Computed values

## Hg$_4$Pb$_4$Se$_7$S in P3m1
DFT-HSE06 results
volume: 29.7 Å3/atom

## TlSr in Pm$\bar{3}$m
r2SCAN+D3(BJ) results
volume: 32.9 Å3/atom
experiment: volume = 32.58 Å³/atom (diffraction)

## Zn$_2$AlGa$_2$RuSc$_3$ in Amm2
PET-MAD-S 1.6 (machine-learned potential) results
volume: 17.2 Å3/atom

## TaNbC in Pmc21
vdW-DF3-opt1 results
volume: 13.8 Å3/atom

## Zn$_6$NbTi in P4/mmm
DFT-PBEsol results
volume: 14.4 Å3/atom

## Mg$_3$CaF$_8$ in Immm
PET-OMat-S+D3(BJ) (machine-learned potential) results
volume: 12.3 Å3/atom

## AuIrRhRuMg$_4$ in P2/m
DFT-r2SCAN results
volume: 15.2 Å3/atom

## AlAg$_4$Cu$_4$ in Cm
HSE12 results
volume: 14.9 Å3/atom

## Nb$_2$HfSb in Cmcm
DFT-r2SCAN results
volume: 20.1 Å3/atom

## Ni$_9$NbTi$_2$Zr$_3$ in Cm
DFT-r2SCAN results
volume: 13.9 Å3/atom

## La2PdCuGe2 in P-6m2
r2SCAN+SOC results
volume: 22.7 Å3/atom

## BaGeAs in P$\bar{6}$m2
DFT (LDA) results
volume: 27.1 Å3/atom

## Mg2RuIrZn2 in Pm
DFT-PBEsol results
volume: 14.5 Å3/atom

## LaK$_3$F$_6$ in C2/m
DFT-r2SCAN results
volume: 20.4 Å3/atom

## V3RuTe6 in R-3
BEEF-vdW results
remark: not the ground state
volume: 24.4 Å3/atom

## BaSrAg2Au2Sn2Se8 in P2
DFT-PBEsol results
volume: 27.1 Å3/atom